{"compound": "Fe2Si", "space_group": "P4/mmm, no. 123", "system": "spins alternating (110) planes", "method": "r2SCAN-L", "average DOS within approximately ±0.4 eV of the Fermi level [states/eV per atom]": 0.613, "maximum atom-resolved spin moment [μ_B]": 2.666}
{"compound": "Cr2Sr2O5", "space_group": "Pmmm, no. 47", "system": "spins alternating (001) planes", "method": "LDA", "remark": "doubtful", "total magnetic moment per atom [Bohr magnetons per atom]": 0.07}
{"compound": "PtCoRuNb", "space_group": "Pmmm, no. 47", "system": "+3% biaxial strain in the (001) plane", "method": "BEEF-vdW", "average volume per atom [Å3/atom]": 14.8}
{"compound": "Pt2TiS5Se", "space_group": "P3m1, no. 156", "system": "+1% biaxial strain in the (0001) plane", "method": "r2SCAN+D3(BJ)", "cell length a [Å]": 3.561, "lattice parameter c [Å]": 15.98, "ρ [g/cm3]": 6.408, "average nearest-neighbor distance [Å]": 2.419, "smallest first-neighbour distance of titanium [Å]": 2.431, "distance from titanium to the furthest atom in its first coordination sphere [Å]": 2.575}
{"compound": "SnMnTl2Te4", "space_group": "I-42m, no. 121", "method": "GAM", "maximum atom-resolved spin moment [μ_B]": 4.419}
{"compound": "GaCuCl4", "space_group": "I-4, no. 82", "method": "PBEsol", "average volume per atom [Å3/atom]": 24.9, "lab value": "GaCuCl4 (P-42c): volume = 24.90 Å³/atom (288 K, diffraction)"}
{"compound": "In6ZrHf", "space_group": "P4/nmm, no. 129", "method": "r2SCAN", "average volume per atom [Å3/atom]": 22.2}
{"compound": "Nb3VSi2Sn2", "space_group": "P-6m2, no. 187", "method": "PBEsol", "lowest optical phonon frequency at Γ (imaginary shown as negative) [1/cm]": 54.90}
{"compound": "kyanite (Al2SiO5)", "space_group": "P-1, no. 2", "system": "-1.5% uniaxial strain along [010]", "method": "r2SCAN", "theoretical energy gap [eV]": 6.69, "lab value": "unstrained Al2SiO5 (kyanite, P-1): band gap = 9.4 eV (300 K, normal-incidence specular reflectance)"}
{"compound": "InGaPAs", "space_group": "I-4m2, no. 119", "method": "PBEsol", "E_form [eV atom⁻¹]": -0.24}
{"compound": "Bi2AsSe2", "space_group": "C2/m", "system": "at 2 GPa", "method": "r2SCAN+D3(BJ)", "cell length a [Å]": 10.94, "unit-cell edge length b [Å]": 4.105, "lattice parameter c [Å]": 12.77, "ρ [g/cm3]": 8.189, "average nearest-neighbor distance [Å]": 2.655, "smallest first-neighbour distance of bismuth [Å]": 2.669}
{"compound": "C12H12Cl4N2Ni", "space_group": "P-1", "system": "on the lattice of C12H12Cl4N2Pd", "method": "rVV10", "remark": "doubtful", "hole effective mass m_h* harmonically averaged over directions [m₀]": 3.697}